Computed values

| compound | symmetry | system | functional | remark | volume [Å³/atom] | measured |
|---|---|---|---|---|---|---|
| orthorhombic Ge$_{3}$Si$_{3}$C$_{2}$ | Pmm2, #25 | at 4.5 GPa | r2SCAN meta-GGA | - | 15.3 | - |
| cubic ThCdF$_{6}$ | Fm-3m, #225 | - | r2SCAN+D3(BJ) | - | 22.0 | - |
| tetragonal PtRh$_{2}$ScB | P4/mmm, #123 | - | HSE06 hybrid DFT | - | 13.9 | - |
| tetragonal VNbO$_{5}$ | P4/nmm, #129 | - | HSE06 hybrid DFT | - | 13.5 | - |
| monoclinic W$_{4}$TeSe$_{7}$ | Cm, #8 | - | rVV10 | - | 22.1 | - |
| hexagonal NbTiSiC | P-6m2, #187 | - | r2SCAN meta-GGA | - | 13.3 | - |
| L12 Pt$_{3}$Sn | Pm-3m, #221 | - | DFT-LDA | - | 15.8 | volume 16.00 Å³/atom (diffraction) |
| Ti3S2Se4 | P3m1 | - | rVV10 | - | 21.6 | - |
| Ba3In3Ge2SbO14 | P321 | - | DFT (PBEsol) | - | 15.9 | - |
| orthorhombic Al$_{2}$RuW | Amm2, #38 | - | r2SCAN meta-GGA | - | 14.5 | - |
| orthorhombic SnSiO$_{4}$ | Cmmm, #65 | -1% uniaxial strain along [001] | PET-OMat-S (machine-learned potential) | - | 10.2 | - |
| rhombohedral Cd$_{3}$Mg$_{2}$Se$_{5}$ | R-3m, #166 | - | optB88-vdW | - | 22.4 | - |
| RbMgH2F | P4/mmm | +0.75% uniaxial strain along [110] | PBEsol+D4 | - | 13.4 | - |
| monoclinic AlWO$_{4}$ | C2/m, #12 | - | HISS | - | 9.7 | volume 9.78 Å³/atom (diffraction) |
| CuZn2GaTe4 | I-42m | - | DFT-LDA | - | 26.9 | - |
| orthorhombic HgPb$_{3}$S$_{3}$Te | Pmm2, #25 | - | r2SCAN meta-GGA | - | 28.5 | - |
| Nb3Au2 | I4/mmm | +1.2% biaxial strain in the (001) plane | DFT-LDA | - | 17.3 | unstrained Nb3Au2 (I4/mmm): volume 17.34 Å³/atom (diffraction) |
| LaMo2Si2C | P4/mmm | - | r2SCAN+SOC | - | 16.4 | - |
| tetragonal SnAg$_{2}$CaSe$_{4}$ | I-4, #82 | - | DFT (PBEsol) | - | 28.6 | - |
| rhombohedral Al$_{3}$PdZr$_{2}$ | R-3m, #166 | - | MACE-MPA-0 (machine-learned potential) | - | 17.4 | - |
| cubic SnZnF$_{6}$ | Fm-3m, #225 | - | MS1 | - | 16.1 | SnZnF6 (R-3): volume 13.55 Å³/atom (diffraction) |
| monoclinic V$_{2}$HfSnS$_{8}$ | P2/m, #10 | - | HSE06+D3(BJ) | doubtful: the cell isn't fully relaxed | 19.3 | - |
| cubic CaAuSb | F-43m, #216 | - | DFT (PBEsol) | - | 25.1 | CaAuSb (P63/mmc): volume 23.85 Å³/atom (diffraction) |
| Fe2Al3Ga | C2 | +1% biaxial strain in the (001) plane | DFT (PBEsol) | - | 12.7 | - |